Calculated properties

Calculations on monoclinic ordered InSn0.5Ge0.5Se2 (P2/m, #10) with PET-OMat-S (machine-learned potential) yield a lowest optical phonon at the zone centre (negative if imaginary) of 32.67 cm⁻¹. Calculations on monoclinic RuO4 (ruthenium(VIII) oxide) (C2/c, #15) (-3% biaxial strain in the (100) plane, other dimensions held) with vdW-DF yield a theoretical smallest direct gap of 2.323 eV. Calculations on Ni3Co4Ga (P4/mmm) with mBEEF yield a density of states within about 0.2 eV of the Fermi level of 0.772 states/eV per atom, a spin polarisation near the Fermi level of -61.28 % and a largest spin moment on one atom of 1.843 μB. Calculations on tetragonal TaW4Cr4 (I4/mmm, #139) (-2% biaxial strain in the (001) plane) with HSE yield a theoretical band gap of 0.0 eV. With r²SCAN+SOC, we obtain for tetragonal LaNiAs2 (P4/nmm, #129) (+1% biaxial strain in the (001) plane) a density of states within about 0.2 eV of the Fermi level of 0.717 states/eV per atom. With DD-PBE0, we obtain for tetragonal Cs5AuO2Se (P4/mmm, #123) a theoretical smallest direct gap of 3.230 eV. With r²SCAN+D3(BJ)-ATM, we obtain for monoclinic C6Cl2N2S4 (P2_1/c, #14) (at 4 GPa) a volume of 14 Å³/atom. When C6Cl2N2S4 (P21/c) at ambient pressure is measured, the volume is 16.90 Å³/atom (293 K, diffraction). Calculations on orthorhombic Fe3In2B2 (Cmmm, #65) (spins alternating (001) planes) with r²SCAN yield a net moment of 0.0 μB/atom. Calculations on La3Cd2Sn2 (Immm) with vdW-DF (remark: doubtful: it includes the strain energy of another functional's geometry) yield an energy of formation of -0.5 eV/atom. Calculations on orthorhombic MnNi5Cu6 (Immm, #71) (at 6 GPa) with r²SCAN yield a lattice constant a of 3.504 Å, a lattice constant b of 7.068 Å, a lattice constant c of 10.52 Å, a density of 9.297 g/cm³, a mean distance to the nearest neighbour of 2.456 Å and a shortest distance from Ni to its first shell of neighbours of 2.447 Å. With GGA-PBEsol, we obtain for trigonal AuAgPd2In2 (P3m1, #156) a density of states within about 0.2 eV of the Fermi level of 0.382 states/eV per atom. With GW (G₀W₀@PBE), we obtain for beta-indium monoselenide a theoretical band gap of 1.1 eV. In the lab, it shows a band gap of 1.28 eV. Calculations on MgY2HfO6 (R3) with r²SCAN yield a volume of 13 Å³/atom. With PET-OMat-S (machine-learned potential), we obtain for Ti2Co2Ag (P4/mbm) a volume of 14 Å³/atom. With GGA-PBEsol, we obtain for tetragonal La3Mg4Y (P4/mmm, #123) a volume of 29 Å³/atom. With SevenNet-0 (machine-learned potential), we obtain for monoclinic MnAu3Cu (C2/c, #15) (remark: doubtful: it relaxed to a cell whose proportions differ from the given one's by over 8%) a lowest optical phonon at the zone centre (negative if imaginary) of 37.27 cm⁻¹.